First-principles data

Compound & Space group & System & Method & Result & experiment \\
\hline
cubic Al1 Co1 Ru1 Ti1(110) & F-43m & 8.3 Å thick & LDA & work function φ 4.8 eV & - \\
hexagonal N2 Nb1 Y1(11-20) & P6$_{3}$/mmc & 7.9 Å thick & PET-OMat-S (machine-learned potential) & surface formation energy 2.1 J/m² & - \\
Ba6Ge2O & P21/c & - & r2SCAN & lattice parameter along the a axis 7.605 Å; b-axis length 8.147 Å; cell parameter along the c axis 13.38 Å & - \\
tetragonal Fe1 Ni7 & P4/mmm & neutral Fe vacancy, 32 atoms per supercell & PBEsol & density of states within about 0.4 eV of the Fermi energy 1.308 states/eV per atom; spin polarization P close to the Fermi level -58.47 %; total spin magnetic moment of the cell 25.45 Bohr magnetons; maximum spin magnetic moment on a single atom 2.815 Bohr magnetons & - \\
tetragonal Ac1 Fe1 O4 Sr1 & I4mm & - & r2SCAN & density of states within about 0.4 eV of the Fermi energy 0.142 states/eV per atom; spin polarization P close to the Fermi level -56.89 %; maximum spin magnetic moment on a single atom 3.871 Bohr magnetons & - \\
hexagonal In1 La1 Pd1(10-10) & P-62m & 13.1 Å thick & HSE06 & density of states within about 0.2 eV of the Fermi energy 0.624 states/eV per atom & - \\
chalcopyrite ZnSnP$_{2}$ & - & Sc at the Zn position, 1-in-10 replacement & HSE06 & calculated widest band gap in the vicinity of the Fermi level 1.723 eV; calculated occupied-unoccupied gap 0.000 eV & undoped ZnSnP2 (chalcopyrite, I-42d): band gap = 1.6 eV \\
orthorhombic Ge3 Y1(110) & Cmcm & 11.8 Å thick & PBEsol & density of states within about 0.2 eV of the Fermi energy 0.403 states/eV per atom & - \\